Computed values

WCrN [P4/nmm] (-1% uniaxial strain along [110]) was studied in rSCAN, where its density of states within about 0.2 eV of the Fermi energy equals 0.452 states/eV per atom. Li3AgCl3Br [I4mm] (uniaxial strain ∥ [110]: -1%) was studied in GGA-PBE, where its E_strained − E_unstrained equals 0.246 meV/atom and its stress along the uniaxial loading direction (positive for tension) equals -0.392 GPa. Within LAK, Li2PtC2 [P-3m1] (uniaxial strain ∥ [11-20]: +1%) is found to have a cell volume per atom of 14.0 A^3/atom. PdMg2 [Fm-3m] was studied in GGA-PBE, where its lowest zone-center optical phonon frequency (negative if imaginary) equals 186.0 cm-1. Within PET-MAD-S 1.6+D3(BJ) (machine-learned potential), Ga4TeSe2S [R3m] is found to have an arithmetic mean of the Voigt and Reuss shear moduli of 20.09 GPa, a Young's modulus (Voigt–Reuss–Hill average) of 49.91 GPa, a C11 of 94.62 GPa, a C12 of 24.44 GPa, a C13 of 10.97 GPa and a C33 of 39.20 GPa. Experiment gives ScN (Fm-3m) an electronic permittivity of 8.3 (film, spectroscopic ellipsometry). Experiment gives unstrained ScN (Fm-3m) a refractive index of 2.46. Within GGA-PBEsol, h-ScN [P63/mmc] (-2% uniaxial strain along [0001]) (remark: doubtful) is found to have an orientationally averaged electronic relative permittivity εr,∞ of 8.339 and a directionally averaged long-wavelength refractive index of 2.888. Pt3Co5Si8 [Cm] was studied in GGA-PBE, where its unit-cell parameter a equals 11.92 Å, its b lattice parameter equals 6.674 Å, its c equals 5.271 Å, its density equals 8.746 g/cc, its ⟨dNN⟩ equals 2.307 Å and its angle between the a and c axes of the conventional cell equals 90.54 deg. HfSi5N8 [I-4] was studied in GFN1-xTB (tight binding) (remark: doubtful: the cell is unstable against strain in DFT), where its C44 equals 80.95 GPa, its Hill-averaged Poisson ratio equals 0.343, its polycrystalline longitudinal sound velocity equals 7.739 km/s, its vt (polycrystal) equals 3.781 km/s and its Debye temperature from elastic wave velocities equals 568.0 K. Experiment gives GaAlO3 (alloy, R-3c) a band gap of 6.45 eV (film, XPS energy-loss onset). Within PBE0@PBE, monoclinic GaAlO3 (-3% biaxial strain parallel to (001)) is found to have a computed energy band gap of 6.15 eV. Within GGA-PBE, SrCo6Si6 [Ibam] is found to have a cell volume per atom of 13.0 A^3/atom. Within GGA-PBE, Hf2VCN2 [Immm] (+1.2% biaxial strain parallel to (001)) (remark: doubtful) is found to have a maximum first-shell bond length around nitrogen of 2.270 Å and an ε⊥ (normal to the (001) plane) of -0.797 %. In2BiBr [P-6m2] was studied in rev-vdW-DF2, where its E_form equals -0.24 eV/atom. Within PBE+D3(BJ), SbNbAs2Br2 [P-6m2] is found to have an E_form of -0.19 eV/atom. Within PBE+D3(BJ), BaMg2P2 [P-3m1] is found to have an E_form of -0.94 eV/atom. Cs2FBr [P4/mbm] was studied in GW (G₀W₀@PBE), where its computed energy band gap equals 6.56 eV. Within r²SCAN, Ti2RuFeO6 [R3] (remark: doubtful: it includes the strain energy of another functional's geometry) is found to have an E_form of -2.39 eV/atom.